DFT results

Task: estimate the r²SCAN+D3(BJ) result for rhombohedral Zr$_{3}$TaS$_{8}$ (zirconium tantalum sulfide) in R$\bar{3}$m, #166.
Answer: volume 22.1 Å³/atom

Task: estimate the r2SCAN result for Sc4C2F in R-3m.
Answer: volume 15.1 Å³/atom

Task: estimate the rigid-ion Morse (force field) result for Sr2SiO4 in Fddd.
Answer: volume 15.6 Å³/atom

Q: What does vdW-DF2 give for hexagonal RuPb$_{8}$ intermetallic in P$\bar{6}$2m, #189?
A: The volume is 33.2 Å³/atom.

Task: estimate the PET-OMat-S (machine-learned potential) result for orthorhombic Ca$_{2}$SiTe$_{2}$Se$_{2}$ in Cmmm, #65.
Answer: volume 31.5 Å³/atom

Q: What does PBEsol give for triclinic Sr$_{2}$Ni$_{3}$Pd$_{3}$Sn intermetallic in P1, #1?
A: The volume is 18.0 Å³/atom.

Q: What does r2SCAN give for orthorhombic V$_{4}$TiTaHf$_{2}$Ge$_{4}$ in Amm2, #38?
A: The volume is 15.7 Å³/atom.

Q: What does LDA give for hexagonal Fe$_{3}$AlSi$_{2}$ (iron aluminum silicide) in P6/mmm, #191?
A: The volume is 12.7 Å³/atom.

Task: estimate the PBEsol result for orthorhombic Pb$_{2}$Mg$_{2}$Cs$_{4}$AsP$_{3}$ in Fmm2, #42.
Answer: volume 32.0 Å³/atom

Task: estimate the Stillinger-Weber (force field) result for monoclinic Cd$_{2}$Hg$_{2}$ZnSe$_{5}$ (cadmium mercury zinc selenide) in Cm, #8.
Answer: volume 26.8 Å³/atom

Task: estimate the SevenNet-0 (machine-learned potential) result for orthorhombic Sc$_{3}$P$_{2}$ (scandium phosphide) in Pnma, #62.
Answer: volume 18.9 Å³/atom

Q: What does PBEsol give for tetragonal rutile VO$_{2}$?
A: The volume is 9.6 Å³/atom.
When it is measured, the volume is 9.77 Å³/atom (diffraction).

Q: What does SevenNet-0 (machine-learned potential) give for orthorhombic SrNb$_{2}$O$_{6}$ (strontium niobium oxide) in Pbam, #55?
A: The volume is 14.0 Å³/atom.
When SrNb2O6 (P21/c) is measured, the volume is 13.18 Å³/atom (diffraction).

Task: estimate the PET-OMat-S (machine-learned potential) result for monoclinic CrP$_{2}$ (chromium phosphide) in C2/m, #12.
Answer: volume 12.6 Å³/atom

Q: What does PET-OMat-S (machine-learned potential) give for monoclinic MnAsSe in P2$_{1}$/c, #14?
A: The volume is 16.8 Å³/atom.

Task: estimate the EAM (force field) result for Pt4NiAl4Co in Amm2 (remark: doubtful: it relaxed to a cell whose proportions differ from the given one's by over 8%).
Answer: volume 14.3 Å³/atom

Task: estimate the PET-OMat-S (machine-learned potential) result for orthorhombic Sc$_{4}$Sb$_{3}$Te in Cmmm, #65.
Answer: volume 25.5 Å³/atom

Q: What does SevenNet-0 (machine-learned potential) give for monoclinic PbCuF$_{4}$ (lead copper fluoride) in C2/m, #12?
A: The volume is 16.0 Å³/atom.

Q: What does HSEsol give for orthorhombic CsRbSr$_{2}$Cl$_{6}$ (cesium rubidium strontium chloride) in Cmmm, #65?
A: The volume is 33.7 Å³/atom.

Task: estimate the r2SCAN result for monoclinic AgCuPd$_{2}$La$_{2}$Ca$_{2}$ in Cm, #8.
Answer: volume 25.3 Å³/atom

Q: What does r2SCAN give for triclinic Ta$_{5}$Pd intermetallic in P$\bar{1}$, #2?
A: The volume is 17.5 Å³/atom.

Q: What does r²SCAN+rVV10 give for monoclinic WAlO$_{4}$ (tungsten aluminum oxide) in C2/m, #12?
A: The volume is 9.8 Å³/atom.
Experiment gives it a volume of 9.78 Å³/atom (diffraction).

Q: What does r2SCAN give for tetragonal Cu$_{8}$SiGe$_{3}$ in I4mm, #107?
A: The volume is 13.4 Å³/atom.

Task: estimate the HSE06 result for Ag2GeSTe2 in Cmc21.
Answer: volume 28.2 Å³/atom

Task: estimate the PBEsol result for hexagonal Ba$_{3}$Ca intermetallic in P$\bar{6}$m2, #187.
Answer: volume 53.3 Å³/atom

Task: estimate the Stillinger-Weber (force field) result for rhombohedral HgCd$_{4}$STe$_{4}$ in R3m, #160.
Answer: volume 31.9 Å³/atom

Task: estimate the r2SCAN result for monoclinic NiAu$_{5}$ intermetallic in C2/m, #12.
Answer: volume 16.4 Å³/atom

Task: estimate the rev-vdW-DF2 result for hexagonal MnS$_{2}$ (manganese sulfide) in P6$_{3}$mc, #186.
Answer: volume 17.4 Å³/atom
Measurements on MnS2 (Pa-3) find a volume of 18.76 Å³/atom (diffraction).

Task: estimate the r2SCAN result for cubic LaYCu$_{2}$ intermetallic in Fm$\bar{3}$m, #225.
Answer: volume 22.6 Å³/atom

Task: estimate the PET-MAD-S 1.6 (machine-learned potential) result for monoclinic NbWB (niobium tungsten boride) in P2$_{1}$/m, #11.
Answer: volume 12.9 Å³/atom

Task: estimate the PBEsol result for HgMg2S2Se in P3m1.
Answer: volume 24.6 Å³/atom

Task: estimate the PET-OMat-S (machine-learned potential) result for hexagonal HfMn$_{2}$O$_{3}$ (hafnium manganese oxide) in P$\bar{6}$2c, #190.
Answer: volume 12.4 Å³/atom